Calculated properties

| compound | symmetry | system | functional | remark | calculated E_gap [eV] | experiment |
|---|---|---|---|---|---|---|
| c-BAs | - | under uniaxial strain of +2% in the [001] direction, other dimensions fixed | GW (G0W0 from PBEsol) | - | 1.67 | unstrained BAs (cubic (zinc blende), F-43m): band gap = 1.82 eV (single crystal, 300 K, UV-visible absorption) |
| Sc3CuRh2Ga3 | P-62m | - | hybrid DFT (HSE06) | - | 0.00 | - |
| Si7Ge5P16 | No. 1 | - | DFT (r2SCAN) | - | 0.83 | - |
| SbSeH | P-1 | - | rVV10 | - | 0.00 | - |
| Al5P2As3 | No. 119 | +2% biaxial (110) strain at constant perpendicular cell length | r2SCAN+D3(BJ)-ATM | - | 1.74 | - |
| AlCuC4N4 | No. 215 | - | BLYP+U | - | 3.82 | - |
| GaInO3 | No. 36 | +1.5% [100] uniaxial strain | DFT (LDA) | - | 1.46 | unstrained GaInO3 (β-Ga2O3 type, C2/m): band gap = 3.3 eV (approximate) |
| Cu3Ir4Ge2 | P-3m1 | on the lattice of Cu3Co4Ge2 | MS0 | - | 0.00 | - |
| Al4CS4 | No. 36 | - | evGW0@r2SCAN | - | 4.12 | - |
| CdZnMg2S4 | No. 82 | - | DSH | - | 4.28 | - |
| stannite CdCu2GeSe4 | No. 121 | - | PBE0 | - | 1.47 | band gap = 1.29 eV (α, stannite type) |
| monoclinic BiBa2SbO6 | - | +1% [100] uniaxial strain | DFT-PBEsol | - | 1.72 | - |
| Rh3Pt3Au2Zn4 | I4/mmm | -2.4% uniaxial strain along [001] | hybrid DFT (HSE06) | - | 0.00 | - |
| Zr3Rh6Fe2Co | C2/m | - | DFT (LDA) | not the ground state | 0.00 | - |
| Pt2MoSe4Te2 | No. 164 | - | PBEsol+DMFT | - | 0.00 | - |
| ZnBaO2 | No. 63 | +2% (010) biaxial strain | DFT (r2SCAN) | - | 2.73 | - |
| PbCd3STe3 | No. 156 | - | hybrid DFT (HSE06) | - | 1.23 | - |
| Al2Sr3As4 | No. 15 | +1.5% biaxial (100) strain at constant perpendicular cell length | hybrid DFT (HSE06) | - | 1.85 | - |
| CaAs2O6 | No. 12 | - | hybrid DFT (HSE06) | - | 5.12 | - |
| MoWTaHf | No. 6 | - | HSE12s | - | 0.00 | - |
| Al5P3Bi2 | No. 160 | - | AM05 | - | 0.00 | - |
| MgNiO2 | I41/amd | - | r2SCAN+SOC | not the ground state | 1.10 | - |
| chalcopyrite MgSiN2 | No. 122 | +3% [110] uniaxial strain | hybrid DFT (HSE06) | - | 4.86 | unstrained MgSiN2 (wurtzite-type superstructure, orthorhombic, Pna21): band gap = 5.6 eV (powder, X-ray absorption and emission spectroscopy) |
| Ga6Cd2ZnHf3 | No. 12 | - | DFT (r2SCAN) | - | 0.00 | - |
| rock-salt MgO | - | -0.8% [110] uniaxial strain | GW (G0W0 from r2SCAN) | - | 7.79 | unstrained MgO (Fm-3m): band gap = 7.8 eV (direct) |
| TiNbCN | Pmma | - | hybrid DFT (HSE06) | - | 0.00 | - |
| InWHf2 | No. 123 | - | HISS | - | 0.00 | - |
| Zn3CdSTe3 | No. 160 | - | B1WC | - | 1.77 | - |
| Sn2SrBa3S8 | No. 5 | - | hybrid DFT (HSE06) | - | 3.60 | - |
| HgNaCsTe2 | No. 119 | - | DD-RSH-CAM | - | 1.42 | - |
| SnPtS2Se2 | P-3m1 | - | HISS | - | 1.04 | - |
| BaHOBr | No. 186 | at the lattice parameters of SrHOBr | rMGGAC | - | 5.76 | - |